Compound	Space group	System	Theory	Remark	Result	observed
TiTaMoIr	F-43m, cubic	(110) slab, 8.9 Å film	HSE	doubtful: it includes the strain energy of another functional's geometry	specific surface energy 3.12 J m⁻²	-
CsRbNaYCl6	F-43m, cubic	-	SevenNet-0 (machine-learned potential)	-	Debye temperature from elastic constants 181.7 K	-
AlGeTe3	Cmc21	sheet, 1 layer	r2SCAN+rVV10	-	work function 5.24 eV	-
Rh3Mg2In	P4/mmm, tetragonal	-	HSE	-	calculated VBM–CBM gap 0.00 eV	-
KYSiSe3S	P21, monoclinic	-	GW (G0W0@r2SCAN)	-	calculated VBM–CBM gap 4.00 eV	-
CaPdSeO6	P312	neutral H interstitial, 27-atom cell	r2SCAN+D3(BJ)	-	total spin magnetic moment of the cell 1 Bohr magnetons; largest local magnetic moment (spin contribution) 0.588 Bohr magnetons	-
Ga6As3P2Sb	Cm, monoclinic	-	SOGGA	doubtful: it includes the strain energy of another functional's geometry	formation energy from the elements -0.12 eV/atom	-
Nb4CoAs	P4/mcc	(101) surface, 7.8 Å film	rMS-RPBEl	doubtful: it includes the strain energy of another functional's geometry	specific surface energy 2.18 J m⁻²	-
Au2Ag3	C2/m, monoclinic	(001) slab, 13.6 Å film	r²SCAN	-	density of states within about 0.2 eV of the Fermi energy 0.250 states/eV per atom	-
Co2FeAl	I4/mmm	-	HSE	-	density of states within about 0.4 eV of the Fermi energy 0.485 states/eV per atom; spin polarization around the Fermi energy -42.58 %; largest local magnetic moment (spin contribution) 3.170 Bohr magnetons	CoFe0.5Al0.5 (Pm-3m): ordered moment 2.68 μB (film, 10 nm, for Fe, 300 K, XMCD sum rules)
ZnReF6	R-3	(11-20) surface, 7.8 Å film	HISS	-	IP 8.41 eV	-
Ga5AlN5As	Cm	P substituting for N (site 3 of 5), 1 in 15	GGA-PBEsol	-	substitution energy E_sub 1.56 eV	-
Na2UO4	Pbam	(100) surface, 8.5 Å film	HISS+SOC	-	IP 7.24 eV	-
HfIr6Si4	P-6m2	neutral Ir vacancy (12-fold site), 33-atom cell	r²SCAN	-	density of states within about 0.4 eV of the Fermi energy 0.355 states/eV per atom	-
Mo3B2	P4/mbm	Ga substituting for Mo (6-fold site), 1 in 18	r²SCAN	-	unit-cell parameter a 5.998 Å; length of lattice vector c 3.159 Å; average distance from the impurity site to the 6 nearest atoms 2.414 Å; ΔV/V (per-atom volumes) -0.007 %	-
Ta2Te3	C2/m, monoclinic	2D sheet, 1 layer	HSE06+D3(BJ)	-	work function 4.80 eV	-
ordered Ga0.75Al0.25Sb	P-4m2, tetragonal	zinc-for-gallium substitution (Zn_Ga) (site 1 of 2), 1 in 12	r²SCAN	-	unit-cell parameter a 4.330 Å; length of lattice vector c 12.33 Å; average distance from the impurity site to the 4 nearest atoms 2.621 Å; ΔV/V (per-atom volumes) -0.322 %	-
LaTa2Ir2	I4/mmm, tetragonal	nickel-for-iridium substitution (Ni_Ir), 5.56% Ni	r²SCAN	-	density of states within about 0.4 eV of the Fermi energy 0.602 states/eV per atom	-
Pt2Au	P-3m1, trigonal	(0001) slab, 20.9 Å film	r2SCAN+SOC	-	work function 5.84 eV	-
corundum-type V2O3	R-3c, rhombohedral	-	r²SCAN	-	589 nm reflectivity 12.46 %; optical constant n at 589 nm 1.797; extinction coefficient at 589 nm 0.623; optical constant n at 193 nm 2.688; extinction coefficient at 193 nm 1.096	-
Ti4CN3	P2/c, monoclinic	-	r2SCAN+D3(BJ)	-	density of states within about 0.4 eV of the Fermi energy 0.340 states/eV per atom	-
YAg5Al7	C2, monoclinic	germanium-for-aluminum substitution (Ge_Al) (next to 6 Ag, 7 Al and 1 Y), 1 in 14	PET-OMAD-S (machine-learned potential)	-	substitution energy E_sub 0.20 eV	-
B2 IrAl	Pm-3m, cubic	magnesium-for-aluminum substitution (Mg_Al), 1 in 16	OFR2	-	substitution energy E_sub 0.23 eV	-
TiV2Sb	P42/mmc, tetragonal	neutral vanadium vacancy (Vac_V), 32-atom cell, from the pure elements	GGA-PBEsol	-	formation energy E_f 1.81 eV	-